Simulation summary

CuNaSe (Cmcm), under 6 GPa | r²SCAN | cell length a 5.563 angstrom | length of lattice vector b 7.153 angstrom | cell parameter along the c axis 5.561 angstrom | density 4.968 g/cm^3 | average nearest-neighbor distance 2.445 angstrom | minimum first-shell coordination distance d_min of Se 2.260 angstrom
V2MoN3 (R32) | r²SCAN-L | calculated bandgap energy 0.0 eV
InGaS3 (Cmc21), -1% uniaxial strain along [100] | PBE0-1/3 | calculated direct band gap 4.267 eV [experiment: unstrained InGaS3 (P61): band gap = 2.73 eV (imaging spectroscopic ellipsometry)]
Hf2SSeTe2 (P3m1) | HSEsol (remark: doubtful) | calculated direct band gap 1.120 eV
CTi2 (P-3m1) | r²SCAN | mean atomic volume 13 Å3/atom
Ga2BiSbO8 (Immm) | MACE-MPA-0 (machine-learned potential) | Hill shear modulus 79.89 GPa | E_VRH 206.9 GPa | Hill-averaged Poisson ratio 0.295 | longitudinal sound velocity v_l (polycrystalline) 6.256 km/s | transverse acoustic velocity v_T in polycrystalline form 3.374 km/s | elastic-constant Debye temperature T_D 492.6 K
VRu5 (Cmmm), on the lattice of VNi5 | MACE-MPA-0 (machine-learned potential) | wavenumber of the lowest-lying optical phonon at the Brillouin zone centre (negative if imaginary) 195.9 cm^-1
ordered Ba0.5Ca0.5F (R-3m) | PBEsol | incompressibility 41 GPa
YInSc2Te2 (P4mm) | r²SCAN | cell length a 4.420 angstrom | cell parameter along the c axis 8.143 angstrom | density 5.730 g/cm^3 | average nearest-neighbor distance 3.037 angstrom | mean Y–neighbor distance (5 nearest neighbors) 3.270 angstrom
Sr4K (R-3m) | PBEsol | mean atomic volume 55 Å3/atom
PbHf2SiO8 (Cmm2) | r²SCAN | hole conductivity effective mass (directional harmonic mean) 2.124 m_0
Ni5SiAs (P4/mmm) | HSE06 | electronic density of states near the Fermi level (within about 0.2 eV) 0.389 states/eV per atom | Hill shear modulus 71.02 GPa | E_VRH 190.8 GPa | elastic tensor component C11 283.4 GPa | elastic tensor component C12 144.0 GPa | elastic tensor component C13 178.2 GPa
AlPdTi (P-62m) | PBEsol | mean atomic volume 15 Å3/atom
Ga6PAs3Sb2 (P-4m2) | r²SCAN (remark: without LO-TO splitting) | highest optical phonon frequency at Γ 340 cm^-1
AgLuSSe (R-3m), biaxial ε_∥ = +1.5%, (11-20) plane | PBEsol | mean atomic volume 22 Å3/atom
CuNi (I4_1/amd), using the AuCu cell parameters | PBEsol+SOC | electronic density of states near the Fermi level (within about 0.2 eV) 1.628 states/eV per atom | largest on-site spin moment 0.422 μ_B | highest atom-resolved orbital moment m_L in absolute value 0.074 μ_B
InRbSbH (P3m1) | r²SCAN (remark: without LO-TO splitting) | highest optical phonon frequency at Γ 1421 cm^-1
GaAu3Ca2 (Pmm2) | PET-OMAD-S (machine-learned potential) (remark: without LO-TO splitting) | highest optical phonon frequency at Γ 210 cm^-1
Ru2SrO6 (P-31m), biaxial ε_∥ = +1.6%, (10-10) plane | GAM | mean atomic volume 14 Å3/atom
PbCuAgSiTe4 (I-4) | r²SCAN | wavenumber of the lowest-lying optical phonon at the Brillouin zone centre (negative if imaginary) 16.49 cm^-1
AgCaSCl (R3m) | rVV10 | ΔE_f -1.5 eV/atom
W4Ta (R-3m), +2% (11-20) biaxial strain, out-of-plane dimension fixed | EAM (force field) | wavenumber of the lowest-lying optical phonon at the Brillouin zone centre (negative if imaginary) 130.1 cm^-1
LaCuO2 (Pmma) | PBEsol | ΔE_f -2.0 eV/atom
In4Ag2Y (P4/mmm) | r²SCAN | mean atomic volume 23 Å3/atom
Sn3CoHf2 (Cmmm) | LDA | electronic density of states near the Fermi level (within about 0.2 eV) 0.792 states/eV per atom
B1 ZrC | LDA+SOC | electronic density of states near the Fermi level (within about 0.2 eV) 0.152 states/eV per atom | avg. Fermi velocity v_F 5.358 10⁵ m/s
Al9NbTaMo (Fmm2) | HSE06 | ΔE_f -0.4 eV/atom
TaPd2 (Cmcm), +0.8% biaxial strain in the (001) plane | LDA | mean atomic volume 15 Å3/atom [experiment: unstrained TaPd2 (Immm): volume = 15.36 Å³/atom (diffraction)]
ordered Sn0.125Si0.875 (P3m1) | PET-OMAD-S (machine-learned potential) | κ_l,avg (300 K) 30.70 W/m·K | κ_lat ⊥ c at 300 K 39.20 W/m·K | c-axis lattice thermal conductivity at 300 K 13.70 W/m·K | orientation-averaged phonon thermal conductivity at 300 K for isotopically pure material 32.74 W/m·K
Ga4Sb3As (R3m) | PBEsol (remark: without LO-TO splitting) | highest optical phonon frequency at Γ 247 cm^-1
Cu3V (Fm-3m) | PBEsol | wavenumber of the lowest-lying optical phonon at the Brillouin zone centre (negative if imaginary) 183.3 cm^-1
ThCaRb2S4 (P2/m) | r²SCAN | mean atomic volume 29 Å3/atom